DFT results

- AgCuCoSn (Pmm2), +3% shear strain between [010] and [100]: GGA-PBE electronic DOS in a window of about ±0.2 eV centered on the Fermi energy 0.471 states/eV per atom
- tau-MnAl (P4/mmm), on the lattice of MnGa: GGA-PBE avg. NN distance rNN 2.652 Å, ⟨dNN⟩ (Al site, 12-fold coordination) 2.671 Å
- Ga3ScO6 (R3), on the lattice of Ga3AlO6: r2SCAN meta-GGA reciprocal of the direction-averaged inverse hole effective mass 2.025 m0, G_Hill 108.3 GPa, modulus of elasticity (Hill average) 290.5 GPa, elastic stiffness coefficient c11 482.1 GPa, elastic stiffness coefficient c12 269.6 GPa
- Ge2Sc2SeTe4 (Cm): DFT-LDA atomic volume 26.5 Å³ per atom
- PbSi7C8 (P3m1), +1.5% uniaxial strain along [0001], other dimensions held: PET-MAD-S 1.6 (machine-learned potential) elastic strain energy 3.293 meV/atom, tension-positive uniaxial stress 6.166 GPa
- LiCa4GaAs4 (Cm): HSE06@PBE calculated energy band gap 0.80 eV
- NbVN2 (Pmm2), +0.8% biaxial strain in the (001) plane: r2SCAN meta-GGA electronic DOS in a window of about ±0.2 eV centered on the Fermi energy 0.102 states/eV per atom, elastic strain energy 2.924 meV/atom, mean biaxial stress (tension positive) 5.938 GPa
- Ag3Pt3Si2 (Pmmm): MACE-MPA-0 (machine-learned potential) (remark: without LO-TO splitting) maximum zone-center phonon frequency (no LO-TO splitting) 201 cm⁻¹
- Na3BiO4 (I-42m): HSE06 hybrid DFT calculated smallest direct gap 3.028 eV [expt.: Na3BiO4 (monoclinic, P2/c): band gap 2.61 eV (powder)]
- SiGe (Pnma), +3% uniaxial strain along [010]: MACE-MPA-0 (machine-learned potential) elastic strain energy 7.309 meV/atom, tension-positive uniaxial stress 3.521 GPa
- m-Li2ZrO3, +3% biaxial strain in the (001) plane: MACE-MPA-0+D3(BJ) (machine-learned potential) atomic volume 10.6 Å³ per atom
- In4P3As (Amm2): r2SCAN+rVV10 conduction-band effective mass 0.07 m0